Computed values

crystal	space group	system	lab value	functional	remark	result
Co2NiAl	I4/mmm	-	-	DFT-PBEsol	-	electronic density of states near the Fermi level (within about 0.4 eV) 1.186 states/eV per atom; spin polarization near E_F -62.28 %; max. atomic spin moment m_s 1.287 μB
Cd3S2Te	P3m1	neutral Te vacancy, under -3% of biaxial strain in the (0001) plane (on the ordered crystal's own axes), 24-atom cell	-	DFT (LDA)	-	mean radial displacement of the defect's first coordination shell (positive outward) -0.325 angstrom; largest displacement magnitude among host-lattice atoms 0.649 angstrom
ordered Bi2S1.5Te1.5	Cm	(010) slab, 4.2 Å film	-	DFT (r2SCAN)	-	IP 5.01 eV
Ge2SiCN4O2	P1	-	-	DFT-PBEsol	-	ρ 4.090 g/cm³; ⟨d_NN⟩ 1.585 angstrom; a-axis lattice constant 4.735 angstrom; b-axis lattice constant 5.129 angstrom; c-axis lattice parameter 5.132 angstrom; avg. distance from Si to its 4 NNs 1.710 angstrom
ordered ZnSe0.2Te0.8	R3m	(11-20) slab, 8.5 Å film	-	SevenNet-0 (machine-learned potential)	-	surface energy 0.20 J/m2
ordered Ta0.5Nb0.5C	P-6m2	Ru atom occupying a Ta lattice site (site 1 of 2), 1 in 9	-	DFT (r2SCAN)	-	ΔE_sub 2.43 eV
Ti2HfCN2	Imm2	(010) surface, 8.7 Å film	-	DFT-PBE	-	work function φ 2.97 eV
BN	P-6m2	sheet, 3 layers	-	HSE06@PBE	-	IP 6.60 eV
cubic Na3SbSe4	I-43m	(001) slab, 18.5 Å film	-	DFT-PBEsol	-	IP 5.62 eV
LiH	Fm-3m	Ni atom occupying a Li lattice site, 3.7% Ni	-	AM05	-	calculated HOMO-LUMO gap 0.000 eV
3R-MoTe2	R3m	neutral Te vacancy (site 1 of 2), 36-atom cell, Mo-rich	-	DFT (r2SCAN)	doubtful: it includes the strain energy of another functional's geometry	defect formation enthalpy ΔH_f 2.11 eV
Al3PAsSb	Cm	(010) slab, 8.2 Å film	-	DFT-PBE	-	CBM depth below vacuum 4.11 eV
B2 TiRu	Pm-3m	(110) slab, 13.1 Å film	-	DFT (LDA)	doubtful: it includes the strain energy of another functional's geometry	surface energy 2.95 J/m2
Pd	-	(311) surface slab, about 10 Å thick, with Fe for the outermost Pd	-	DFT (LDA)	-	work function φ 4.60 eV
GaSb	Pa-3	(001) slab, 3.8 Å film	-	DFT (LDA)	doubtful: it includes the strain energy of another functional's geometry	surface energy 0.46 J/m2
LaNiBN	P4/nmm	(001) slab, 22.1 Å film	-	DFT-PBEsol	-	surface energy 0.97 J/m2
TaTiV2Si8	C222	-	-	DFT (r2SCAN)	-	electronic density of states near the Fermi level (within about 0.4 eV) 0.356 states/eV per atom; alloy formation enthalpy from the F222 parent compounds TiVSi4 and TaVSi4 0.515 meV atom⁻¹
half-Heusler ScPtSb	F-43m	neutral Sc-on-Sb antisite, 24-atom cell	-	DFT (r2SCAN)	-	total magnetization of the cell 2 μB; max. atomic spin moment m_s 0.263 μB
MnP-type CrP	Pnma	(100) slab, 7.9 Å film	-	DFT-PBE	doubtful	electronic density of states near the Fermi level (within about 0.2 eV) 0.987 states/eV per atom
BaCaRe2H18	P-3m1	-	-	DFT-PBE	-	mean high-frequency relative permittivity 4.036
TaS2	-	sheet	-	WC	doubtful	electronic density of states near the Fermi level (within about 0.4 eV) 0.606 states/eV per atom
Si3Ge2C3	Fmm2	(110) slab, 4.7 Å film	-	vdW-DF-cx	-	CBM depth below vacuum 4.33 eV
thortveitite-type Mg2As2O7	C2/m	-	volume 11.77 Å³/atom (diffraction)	DFT-PBEsol	-	cell volume per atom 11.9 Å^3/atom
In6P3Sb2As	Cm	-	-	SevenNet-0 (machine-learned potential)	-	lowest zone-center optical phonon frequency (negative if imaginary) 45.65 cm^-1